DFT results

LaYScAlO6 (R3) / PET-MAD-S 1.6+D3(BJ) (machine-learned potential) / volume: 12 Å³ per atom
In (Im-3m) / SCAN+rVV10 / volume: 26 Å³ per atom [expt.: In (I4/mmm): volume = 25.49 Å³/atom (diffraction)]
Au8Zn2In (C2/m) / MACE-MPA-0 (machine-learned potential) / volume: 18 Å³ per atom
ScPTe (P4/nmm) / r2SCAN meta-GGA / volume: 23 Å³ per atom
La2Ir3Pd4 (Fmmm) / MACE-MPA-0 (machine-learned potential) / volume: 19 Å³ per atom
SnReS4 (C2/m), under 2 GPa / r²SCAN+rVV10 (remark: doubtful: the run may have ended in a false, metastable or unconverged electronic or spin state) / volume: 20 Å³ per atom
Pb2O3 (P2_1/c) / r2SCAN meta-GGA / volume: 16 Å³ per atom [expt.: volume = 15.28 Å³/atom (diffraction)]
Ca4Ga6O12S (I-43m) / r2SCAN meta-GGA / volume: 17 Å³ per atom
V5CuFe4 (P4/mmm) / DFT (PBEsol) / volume: 12 Å³ per atom
URh2Si2 (I4/mmm) / HSE06 hybrid DFT / volume: 16 Å³ per atom [expt.: volume = 16.10 Å³/atom (diffraction)]
SnI2 (Pnma) / r²SCAN+rVV10 / volume: 40 Å³ per atom
NaAlSnPbO6 (R3) / MACE-MPA-0 (machine-learned potential) / volume: 12 Å³ per atom
Sr3Zn4Si2 (C2/m), (001)-plane biaxial strain: +0.75% / DFT (PBEsol) / volume: 24 Å³ per atom
Sc3CuPt (P2/m) / r2SCAN meta-GGA / volume: 20 Å³ per atom
Ag2CuGeSe4 (I-4) / SevenNet-l3i5 (machine-learned potential) / volume: 25 Å³ per atom
Sc6Cu2Ga3Sn (I4mm) / r2SCAN meta-GGA / volume: 19 Å³ per atom
In5AsAlP7 (R3m) / r2SCAN meta-GGA / volume: 24 Å³ per atom
Ni5In3 (Cmmm) / SevenNet-l3i5 (machine-learned potential) / volume: 14 Å³ per atom
CoNi12Ag3 (P4/mmm) / DFT (PBEsol) / volume: 12 Å³ per atom
BaAl2ZrO6 (R32) / rigid-ion Morse (force field) / volume: 11 Å³ per atom
VOF3 (Aem2) / MACE-MPA-0+D3(BJ) (machine-learned potential) / volume: 14 Å³ per atom [expt.: VOF3 (P21/c): volume = 13.02 Å³/atom (183 K, diffraction)]
1T-HfTe2 (P-3m1) / r²SCAN+D3(BJ) / volume: 31 Å³ per atom
bct Sn (I4/mmm) / DFT-LDA / volume: 26 Å³ per atom [expt.: volume = 29.51 Å³/atom (diffraction)]
Ga2S3 (I4_1md), +2% uniaxial strain parallel to [001] / PET-OMat-S+D3(BJ) (machine-learned potential) / volume: 24 Å³ per atom [expt.: unstrained Ga2S3 (Cc): volume = 21.34 Å³/atom (294 K, diffraction)]